Compound  Space group  System  Functional  Result  experimental value
alpha′-InAg3  -  applied [110]–[001] shear of +1.8%  rMGGAC  calculated band-gap energy 0.0 eV  -
chalcopyrite MgSiAs2  -  +1.5% equibiaxial strain in (001)  B3PW91  calculated lowest direct bandgap 2.153 eV; E_strained − E_unstrained 2.448 meV/atom; average in-plane stress (tensile positive) 1.111 GPa  unstrained MgSiAs2 (I-42d): band gap = 1.83 eV
SnGe2SiS8  P-4, no. 81  -  MACE-MPA-0 (machine-learned potential)  mean atomic volume 26 Å³/atom  -
Bi2O2S  Pnnm, no. 58  -0.5% uniaxial deformation along [001]  RS-DDH  calculated band-gap energy 1.5 eV  -
Li4Sr3BaSb4  C2/m, no. 12  -  GW (G0W0@r2SCAN)  calculated lowest direct bandgap 1.850 eV  -
ZnAg2SiS2TeSe  P1, no. 1  -  MACE-MPA-0 (machine-learned potential)  speed of sound (shear waves, polycrystal) 1.771 km/s; ΘD (elastic) 204.3 K  -
ZnHg5S5Te  Cm, no. 8  -  HSE06  formation energy from the elements -0.3 eV per atom  -
Zn4CdS4Te  R3m, no. 160  -  HSE06  calculated lowest direct bandgap 1.055 eV; harmonic average of the effective mass of holes over crystal directions 0.321 mₑ  -
Cd3ZnBe2Te6  P1, no. 1  -  PBEsol  formation energy from the elements -0.4 eV per atom  -
Bi2Te2O7  C2/m, no. 12  +2% [100] uniaxial strain, lateral dimensions fixed  r2SCAN  ⟨dNN⟩ 2.011 Å; shortest Te–neighbor distance in the first coordination shell 1.894 Å; longest Te bond length in the first coordination shell 2.244 Å  -
Zn2CdBeS4  Cm, no. 8  -  HSE06  calculated band-gap energy 3.2 eV  -
Nb2Li2Se3O  P3m1, no. 156  -  r2SCAN  lowest zone-center optical phonon frequency (negative if imaginary) -78.65 cm-1  -
LaYV2O8  I-4m2  -  PBEsol  Voigt–Reuss–Hill shear modulus 41.67 GPa; E_VRH 112.5 GPa; highest Gamma-point phonon wavenumber of the calculated cell 892.5 cm-1; mixing enthalpy with respect to I41/amd LaVO4 and I41/amd YVO4 15.92 meV/atom; νH 0.350; longitudinal sound velocity vl (polycrystalline) 6.318 km/s  -
Zn2Li2RbCsS4  C2, no. 5  -  PET-OMat-S (machine-learned potential)  ΘD (elastic) 203.5 K  -
SnPtS4  P-3m1  +3% uniaxial strain along [1-100]  r2SCAN+D3(BJ)  mean atomic volume 21 Å³/atom  -
SnGe3Se3Te  Pm, no. 6  (001) in-plane biaxial strain of -2.4%, no out-of-plane cell relaxation  LC-ωPBE  calculated band-gap energy 4.0 eV  -